Ga$_{5}$P$_{2}$As$_{3}$ in Imm2, ε_[010] = +2%, uniaxial by PBEsol+D3 -> calculated band gap 0.9 eV; vs experiment: unstrained GaAs0.6P0.4 (alloy, F-43m): band gap = 1.91 eV (300 K)
C3Si in R3m by DFT (PBEsol) -> formation energy 0.4 eV/atom